Computed values

compound  space group  system  theory  volume [Å³ per atom]  lab value
Mg4Nb2Pd3Au3  I4/mmm  -  r2SCAN+D3(BJ)+SOC  16.1  -
ZnIrLa  P6̄m2, No. 187  +0.8% uniaxial strain along [1-100]  HSEsol  21.3  -
Pt₂RhSc  P4/mmm, No. 123  -  PET-OMat-S (machine-learned potential)  15.7  -
Sr₃PbS₄  P4/mmm, No. 123  -  LDA  25.6  -
NiAs-type BaO  P6₃/mmc, No. 194  -2.4% uniaxial strain along [1-100]  B3LYP  21.1  -
CsGeO₆I  P312, No. 149  -  SevenNet-0 (machine-learned potential)  17.5  -
CrW2  C2/m  -  vdW-DF3-opt1  14.4  -
Ca2Au  Cmce  -1% uniaxial strain along [100]  r²SCAN  34.1  -
Ba₂NF  R3̄m, No. 166  at 4 GPa  rev-vdW-DF2  21.7  -
GaSbNP  P3m1, No. 156  -  LDA  18.5  -
CaSrCs₂As₂  P4̄m2, No. 115  -  GGA-PBEsol  37.7  -
NbInO₄  F4̄3m, No. 216  -  r²SCAN  29.5  NbInO4 (P2/c): volume 11.96 Å³/atom (diffraction)